DFT results

Calculations on rhombohedral Nb1 O6 Pb2 Sn1 (R3m, rhombohedral) with DFT (PBEsol) (remark: without LO-TO splitting) yield a top zone-centre optical mode of 605 cm^-1.

With DFT (PBEsol), we obtain for tetragonal Ir1 Si1 (P4/nmm, tetragonal) a D(E) averaged from about 0.2 eV below to about 0.2 eV above EF of 0.670 states/eV per atom.

Calculations on orthorhombic As5 B1 In4 (Imm2, orthorhombic) with SevenNet-l3i5 (machine-learned potential) (remark: without LO-TO splitting) yield a top zone-centre optical mode of 604 cm^-1.

Calculations on CaCu4P2 (R-3m) (+1% biaxial strain in the (0001) plane, other dimensions held) with DFT (r2SCAN) yield a D(E) averaged from about 0.2 eV below to about 0.2 eV above EF of 0.173 states/eV per atom, an elastic strain energy of 2.539 meV/atom and a mean in-plane normal stress in the tension-positive convention of 2.697 GPa.

Calculations on orthorhombic Al5 Nb1 Pt1 Ti1 (Pmm2, orthorhombic) with HISS yield a D(E) averaged from about 0.2 eV below to about 0.2 eV above EF of 0.335 states/eV per atom.

With DFT (LDA), we obtain for tetragonal C1 Li2 N2 (I4/mmm, tetragonal) a mean atomic volume of 11.0 Å³ per atom. Experimentally, it has a volume of 11.78 Å³/atom (diffraction).

With PBEsol+D3(BJ), we obtain for RbNaMg2P2 (P4mm) an effective mass of electrons of 0.20 m_0.

Calculations on monoclinic Al4 In1 P5 (Cm, monoclinic) with hybrid DFT (HSE06) yield a mean atomic volume of 21.4 Å³ per atom.

With HSEsol, we obtain for BaPt2Ga2 (I4/mmm) (on the lattice of BaAu2Ga2) a D(E) averaged from about 0.2 eV below to about 0.2 eV above EF of 0.462 states/eV per atom.

With PET-MAD-S 1.6 (machine-learned potential), we obtain for tetragonal C1 Nb1 W1 (P4/nmm, tetragonal) (remark: without LO-TO splitting) a top zone-centre optical mode of 694 cm^-1.

With PET-OMat-S (machine-learned potential), we obtain for MgSc2Pd3 (P4/mmm) a frequency of the lowest Γ-point optical mode (negative values denote imaginary frequencies) of 78.25 cm^-1.

Calculations on cubic Ir1 Rh6 Sc1 (Fm-3m, cubic) with DFT (r2SCAN) yield a D(E) averaged from about 0.2 eV below to about 0.2 eV above EF of 0.865 states/eV per atom.

Calculations on rhombohedral Hg3 Mg1 S2 Se2 (R-3m, rhombohedral) with PET-OMAD-S (machine-learned potential) yield a heat of formation of -0.40 eV/atom.

With DFT (LDA), we obtain for monoclinic As2 Ge1 Mg2 P2 Sn1 (C2, monoclinic) a mh* (harmonic average over directions) of 0.209 m_0.

Calculations on AlB2N3 (P3m1) (+1% biaxial strain in the (11-20) plane) with DFT (r2SCAN) yield a frequency of the lowest Γ-point optical mode (negative values denote imaginary frequencies) of 247.7 cm^-1, a lattice thermal conductivity (κxx + κyy + κzz)/3 at 300 K of 90.28 W/m-K, a κL (⊥ c, 300 K) of 99.01 W/m-K, a lattice thermal conductivity κL along c at 300 K of 72.83 W/m-K and a κl,avg (300 K, no isotope scattering) of 95.67 W/m-K.

Calculations on orthorhombic Al2 Nb1 Ru3 (Cmmm, orthorhombic) with DFT (PBEsol) (remark: without LO-TO splitting) yield a top zone-centre optical mode of 346 cm^-1.